Task: estimate the DD-r2SCANH with spin-orbit coupling result for orthorhombic perovskite HfBaS3.
Answer: calculated band gap 2.1 eV

Q: What does G0W0 with spin-orbit coupling give for Y2Th4SnSe12 (space group C2/m)?
A: The calculated band gap is 3.0 eV.

Task: estimate the HSE06 hybrid DFT result for Na3Bi2O6 (space group C2).
Answer: calculated band gap 1.3 eV

Q: What does HSEsol give for Ga18GdB5N24 (space group P1)?
A: The calculated band gap is 3.5 eV.

Task: estimate the HSE06 hybrid DFT result for SnCs4Te2Se2 (space group Pnma).
Answer: calculated band gap 2.5 eV

Q: What does DD-RSH-CAM with spin-orbit coupling give for Ba3HfO6 (space group P2/m)?
A: The calculated band gap is 5.1 eV.

Measurements on CaO (Fm-3m) find an optical gap of 6.9 eV (at an unstated temperature).
Q: What does GW (G0W0 from r2SCAN) give for CaO (space group P63/mmc)?
A: The calculated band gap is 6.1 eV.

Q: What does HSE06 with spin-orbit coupling give for PdHfS2 (space group P3m1)?
A: The calculated band gap is 1.4 eV.

Task: estimate the HSE06 hybrid DFT result for ZnAl3GeN5 (space group Cm).
Answer: calculated band gap 4.3 eV

Q: What does HSE06 hybrid DFT give for K2Na4Ba3O6 (space group P-3m1)?
A: The calculated band gap is 3.8 eV.

Q: What does HSE06 hybrid DFT give for NiBiSr2O6 (space group P21/c)?
A: The calculated band gap is 0.2 eV.

Q: What does HSE06 hybrid DFT give for Zn2MgCl6 (space group C2/c)?
A: The calculated band gap is 5.5 eV.

Task: estimate the GW (G0W0 from r2SCAN) result for Zr7SnO16 (space group P-1) (start: r²SCAN).
Answer: calculated band gap 5.2 eV

Q: What does G0W0 with spin-orbit coupling give for Mg3CdSc8Se16 (space group P-4m2)?
A: The calculated band gap is 2.3 eV.

Q: What does HSE06 hybrid DFT give for LiCr2Mo3O12 (space group P-1)?
A: The calculated band gap is 1.9 eV.

Task: estimate the r2SCAN meta-GGA result for AlTe (space group P63/mmc).
Answer: calculated band gap 1.4 eV

Task: estimate the r2SCAN meta-GGA result for CuSe (space group P-3m1) (nonmagnetic calculation).
Answer: calculated band gap 0.0 eV

As measured, Bi2O3 (δ) has a band gap of 2.75 eV (indirect).
Task: estimate the HSE06 hybrid DFT result for Bi2O3 (space group Ia-3).
Answer: calculated band gap 2.7 eV

Task: estimate the G0W0 with spin-orbit coupling result for CdSHCl (space group P63mc).
Answer: calculated band gap 4.3 eV

Task: estimate the B3LYP result for TiBe8Zn8Ge15N32 (space group P-4).
Answer: calculated band gap 4.2 eV

Q: What does HSE06 hybrid DFT give for K2SiO3 (space group Cmcm)?
A: The calculated band gap is 5.6 eV.

Q: What does HSE06 hybrid DFT give for SrTaOF5 (space group Pmmn)?
A: The calculated band gap is 6.2 eV.

Q: What does r2SCAN meta-GGA give for Al4HgO7 (space group C2/c)?
A: The calculated band gap is 2.7 eV.

Q: What does G0W0 with spin-orbit coupling give for ZnCd15Se15S17 (space group R3)?
A: The calculated band gap is 2.0 eV.

Q: What does HSE06 hybrid DFT give for Hf2GeTe2 (space group Pnma)?
A: The calculated band gap is 0.0 eV.

As measured, Mg2SiO4 (Pnma) has a band gap of 8.8 eV (forsterite, 298 K, approximate value).
Q: What does HSE06 hybrid DFT give for forsterite (Mg2SiO4) (space group Pnma)?
A: The calculated band gap is 6.7 eV.

Q: What does r2SCAN meta-GGA give for Cu9Ni2Y3 (space group Immm)?
A: The calculated band gap is 0.0 eV.

Task: estimate the r2SCAN meta-GGA result for Sn2Zn3Rb2S8 (space group C2).
Answer: calculated band gap 1.9 eV

Q: What does HSE06 hybrid DFT give for W4InMg2CuO16 (space group P2/c)?
A: The calculated band gap is 2.2 eV.

Q: What does HSE06 hybrid DFT give for LuNaO2 (space group R-3m)?
A: The calculated band gap is 5.6 eV.

Task: estimate the HSE06 hybrid DFT result for Th3FeNiN5 (space group C2/m).
Answer: calculated band gap 0.0 eV

Task: estimate the HSE06 hybrid DFT result for Rb2P3 (space group Fmmm).
Answer: calculated band gap 1.4 eV